Computed values

GW (G0W0@PBE) gives tetragonal SiS<sub>2</sub> (+0.8% biaxial strain in the (001) plane) a theoretical minimum direct band gap of 4.778 eV. GW (G0W0@PBEsol) gives ScGaN<sub>2</sub> (P3m1) a theoretical minimum direct band gap of 3.230 eV. r²SCAN predicts that TiSiC2 (P63mc) (at 5 GPa) has a theoretical minimum direct band gap of 1.185 eV. HSE06@PBE predicts that In<sub>4</sub>Se<sub>3</sub>S (P3m1) has a theoretical minimum direct band gap of 1.163 eV. r2SCAN+rVV10 gives YSc<sub>2</sub>AlN<sub>4</sub> (Cm) (+0.75% biaxial strain in the (100) plane) a theoretical minimum direct band gap of 1.729 eV. LAK predicts that Cs2SiF6 (Fm-3m) has a theoretical minimum direct band gap of 7.557 eV. PBE gives CsMnI<sub>3</sub> (P6<sub>3</sub>/mmc) a theoretical minimum direct band gap of 1.884 eV. HSE06@PBE gives CsBiF6 (R-3) (+5.4% shear strain between [1-100] and [0001]) (remark: doubtful: the cell may not be fully relaxed) a theoretical minimum direct band gap of 5.043 eV. HSE06@PBE predicts that WMoSe4 (P-6m2) has a theoretical minimum direct band gap of 1.873 eV. Experimentally, WMoSe4 (alloy, P63/mmc) has a smallest direct gap of 1.56 eV (optical absorption at room temperature). LDA predicts that AlNbO4 (Imm2) has a theoretical minimum direct band gap of 3.628 eV. r²SCAN predicts that pyrochlore La<sub>2</sub>Ti<sub>2</sub>O<sub>7</sub> (Fd-3m) (+1.5% uniaxial strain along [110], other dimensions held) has a theoretical minimum direct band gap of 3.221 eV. Measurements on unstrained La2Ti2O7 (P21) find an optical gap of 4.0 eV. PBEsol gives RbNbO<sub>3</sub> (P4mm) (on the lattice of KNbO3) a theoretical minimum direct band gap of 2.330 eV.